Simulation summary

Within PET-MAD-S 1.6 (machine-learned potential), Al3Cu2PtIr2 [Cmm2, #35] is found to have a cell volume per atom of 13.6 A^3/atom. Within DFT-LDA, HfO2 [P42/nmc] (+1.8% shear strain between [001] and [110]) is found to have a strain energy per atom of 0.393 meV/atom and a shear stress σs of 0.675 GPa. NiCaF6 [R-3, #148] (under uniaxial strain of +1.5% in the [1-100] direction) was studied in r2SCAN meta-GGA, where its static relative permittivity equals 5.6. Within HSE06 hybrid DFT, L12 TaRh3 [Pm-3m] (+4.5% shear strain between [110] and [001]) is found to have a lowest optical-branch frequency at the BZ center (negative for an imaginary mode) of 108.1 cm^-1. Within DFT (PBEsol), IrSrSi [P4/nmm, #129] is found to have a bulk modulus B0 of 43 GPa. kesterite-type ZnCu2GeTe4 (under uniaxial strain of +1% in the [100] direction) was studied in HISS+SOC, where its calculated direct gap Eg,dir equals 0.965 eV, its strain energy per atom equals 0.416 meV/atom and its tension-positive uniaxial stress equals 0.494 GPa. Within DFT-LDA, CV2 [P-3m1, #164] (+5.4% shear deformation between [0001] and [1-100]) is found to have a density of states within about 0.2 eV of the Fermi energy of 0.536 states/eV per atom, an avg. Fermi velocity vF of 2.860 10⁵ m/s, a strain energy per atom of -2.004 meV/atom and a shear stress σs of -0.661 GPa. SrBa2As2 [P-3m1, #164] was studied in HSE06 hybrid DFT, where its calculated direct gap Eg,dir equals 1.213 eV. Within WC, AlIn2 [P4/mmm, #123] (remark: doubtful) is found to have an avg. Fermi velocity vF of 9.893 10⁵ m/s. Within r²SCAN+D3(BJ), Ti2SnZrTe8 [C2/m, #12] is found to have a density of states within about 0.4 eV of the Fermi energy of 0.420 states/eV per atom and a max. Γ phonon freq. (computed cell) of 240.3 cm^-1. Within HSE12s+SOC, ZnHg3PbS5 [R3m, #160] (at the lattice parameters of CdHg3ZnS5) is found to have a calculated direct gap Eg,dir of 1.140 eV. Within r2SCAN meta-GGA, AlGa2BSb4 [P-42m, #111] is found to have a heat of formation of 0.00 eV per atom. beta-Mo2HfO8 (uniaxially strained by +3% along [100], zero transverse strain) was studied in HSE06 hybrid DFT, where its ⟨dNN⟩ equals 1.822 Å, its minimum first-shell coordination distance d_min of Mo equals 1.661 Å and its first-shell Mo bond distance (max.) equals 2.043 Å. Within HSE03, ZrS [P4/nmm] (-1% biaxial strain in the (001) plane) is found to have a calculated energy band gap of 0.00 eV. Experimentally, unstrained ZrS (NaCl type, Fm-3m) has a band gap of 0 eV (a metal, no gap). In2O3 [C2/m, #12] was studied in PET-OMat-S (machine-learned potential), where its cell volume per atom equals 13.8 A^3/atom. Measurements on In2O3 (R-3c) find a volume of 12.61 Å³/atom (diffraction). Within vdW-DF-cx, Ca3SrTe3S [Amm2, #38] is found to have an excess enthalpy over a mechanical mixture of Cmmm SrCa3S4 and Cmmm SrCa3Te4 of 40.36 meV/atom. Within HISS, tetragonal zircon VBiO4 [I41/amd, #141] (biaxially strained by +2.25% in the (001) plane) is found to have a calculated direct gap Eg,dir of 4.635 eV, a strain energy per atom of 8.280 meV/atom and an average in-plane stress (tensile positive) of 3.932 GPa. Within r²SCAN+rVV10, MgCdZn2O4 [Pmm2] is found to have a cell volume per atom of 12.6 A^3/atom. Within HSE06 hybrid DFT, Mo2InTlO8 [P-3m1, #164] (remark: without LO-TO splitting) is found to have a highest optical phonon frequency at Γ of 1009 cm^-1. Within SCAN0, Y2GeO5 [Cmc21, #36] (biaxially strained by -1% in the (001) plane) is found to have a calculated direct gap Eg,dir of 4.963 eV. Within HSE06 hybrid DFT, NbZrSiC [P-6m2, #187] (at the lattice parameters of ZrNbAlC) is found to have a calculated energy band gap of 0.00 eV. TaV [Cmmm, #65] (at the lattice parameters of VMo) was studied in r2SCAN meta-GGA, where its ⟨dNN⟩ equals 2.609 Å and its mean Ta-site bond distance (CN = 8) equals 2.655 Å. Within HISS, Y3C2 [C2/m] is found to have a density of states within about 0.4 eV of the Fermi energy of 0.221 states/eV per atom. Within DFT (PBEsol), Be7PbS5Se3 [P3m1, #156] (remark: doubtful: differences from other cells or methods may come from unequal k-meshes, smearings or other settings) is found to have a lowest optical-branch frequency at the BZ center (negative for an imaginary mode) of -34.94 cm^-1. WRuO5 [Amm2, #38] was studied in DFT (PBEsol) (remark: without LO-TO splitting), where its highest optical phonon frequency at Γ equals 902 cm^-1. Within DFT (PBEsol), Ta2W2Cu [C2/m] is found to have a ΘD (elastic) of 284.1 K. Within DFT-LDA, MoSi2-type PdTi2 (uniaxially strained by -2.25% along [100], zero transverse strain) (remark: without LO-TO splitting) is found to have a highest optical phonon frequency at Γ of 332 cm^-1. Zr4RhCu [Cmmm] (on the lattice of Ti4RhCu) was studied in HSE03+SOC, where its density of states within about 0.2 eV of the Fermi energy equals 0.342 states/eV per atom. Within CAM-B3LYP+SOC, SnHgZnGeP4 [I-4, #82] is found to have a calculated energy band gap of 3.68 eV. ZrCaGeO5 [C2/c, #15] (biaxially strained by +0.8% in the (001) plane) was studied in r2SCAN meta-GGA, where its strain energy per atom equals 1.107 meV/atom and its average in-plane stress (tensile positive) equals 1.637 GPa. Al2In3AsSb4 [R3m, #160] (biaxially strained by -1.5% in the (0001) plane) was studied in SevenNet-l3i5 (machine-learned potential), where its lowest optical-branch frequency at the BZ center (negative for an imaginary mode) equals 22.49 cm^-1. AlRu [P213, #198] was studied in HSE06 hybrid DFT, where its density of states within about 0.2 eV of the Fermi energy equals 0.507 states/eV per atom.